Calculated properties

* Rb2OsO4 (space group C2/m): DFT (PBE) enthalpy of formation -1.4 eV/atom
* NaSnSb (space group P3m1): r2SCAN meta-GGA enthalpy of formation -0.3 eV/atom
* orthorhombic Li2Ce2MgIr2 (space group Cmmm): r2SCAN meta-GGA enthalpy of formation -0.4 eV/atom
* LiOsMoO6 (space group P-421m): r2SCAN meta-GGA enthalpy of formation -1.8 eV/atom
* tetragonal AcTeI (space group P4/nmm): r2SCAN+rVV10 enthalpy of formation -1.8 eV/atom
* β-manganese(IV) oxide (space group P42/mnm): DFT (PBE) enthalpy of formation -1.7 eV/atom; vs lab value: formation enthalpy = -520.03 kJ/mol (pyrolusite, β)
* orthorhombic LiAuGeO4 (space group Imma): r2SCAN meta-GGA enthalpy of formation -1.2 eV/atom
* tetragonal BaAu2Ge2 (space group P4/nmm): r2SCAN meta-GGA enthalpy of formation -0.5 eV/atom
* Cs3HSe2O8 (space group C2/m): r2SCAN+rVV10 enthalpy of formation -1.4 eV/atom
* hexagonal Cs3PtI (space group P-6m2): r2SCAN+rVV10 enthalpy of formation -0.7 eV/atom
* cubic lithium iodide (LiI) (space group Fm-3m), non-spin-polarized: r2SCAN+rVV10 enthalpy of formation -1.4 eV/atom; vs lab value: LiI (NaCl type, Fm-3m): formation enthalpy = -271.1 kJ/mol (298 K)
* orthorhombic MoTcF7 (space group Cmmm): r2SCAN+U enthalpy of formation -2.5 eV/atom
* tetragonal LiAgO2 (space group P42/mmc): r2SCAN meta-GGA enthalpy of formation -0.9 eV/atom
* monoclinic BaAg(CN)3 (space group P21/m): r2SCAN meta-GGA enthalpy of formation -0.2 eV/atom
* orthorhombic Cu2MgTiS4 (space group Pmn21): r2SCAN meta-GGA enthalpy of formation -1.1 eV/atom
* trigonal LiPbGaF6 (space group P-31c): r2SCAN meta-GGA enthalpy of formation -2.9 eV/atom
* tetragonal BaOs2As2 (space group I4/mmm): r2SCAN+rVV10 enthalpy of formation -0.5 eV/atom
* trigonal Ni5Mn7F24 (space group P312): r2SCAN+U enthalpy of formation -2.7 eV/atom
* monoclinic KTl4CuS3 (space group Cm): r2SCAN+rVV10 enthalpy of formation -0.5 eV/atom
* Ag2PbHg2O4 (space group P4/nbm): r2SCAN+rVV10 enthalpy of formation -0.5 eV/atom
* LaYB2N4 (space group R32): r2SCAN+rVV10 enthalpy of formation -1.6 eV/atom
* GdRhIrSi2 (space group P4/nmm): r2SCAN meta-GGA enthalpy of formation -1.2 eV/atom
* trigonal LiNb2Se4 (space group P-3m1): r2SCAN+rVV10 enthalpy of formation -1.1 eV/atom
* tetragonal Ac2NiCoO6 (space group P4/mmm): r2SCAN meta-GGA enthalpy of formation -2.5 eV/atom
* rhombohedral strontium zirconium trioxide (SrZrO3) (space group R-3c): r2SCAN meta-GGA enthalpy of formation -3.6 eV/atom; vs lab value: SrZrO3 (Pnma): formation enthalpy = -1767.3 kJ/mol (298 K)
* Sr2Co2O5 (space group P21): r2SCAN meta-GGA enthalpy of formation -2.1 eV/atom
* triclinic Ni2CoGaSe4 (space group P1): r2SCAN meta-GGA enthalpy of formation -0.4 eV/atom
* tetragonal Hf3Ta2Ge3C (space group I-42m): r2SCAN meta-GGA enthalpy of formation -0.5 eV/atom
* tetragonal Ba2VSi2O8 (space group P4bm): r2SCAN+U enthalpy of formation -3.2 eV/atom
* monoclinic CsK4Cl5 (space group C2/m): r2SCAN+rVV10 enthalpy of formation -2.2 eV/atom
* orthorhombic HfPd (space group Pnma): r2SCAN meta-GGA enthalpy of formation -0.7 eV/atom; vs lab value: HfPd (Cmcm): formation enthalpy = -134.8 kJ/mol (high-temperature mixing calorimetry at 1400 K)
* cubic RhTeBr (space group F-43m): DFT (PBE) enthalpy of formation -0.4 eV/atom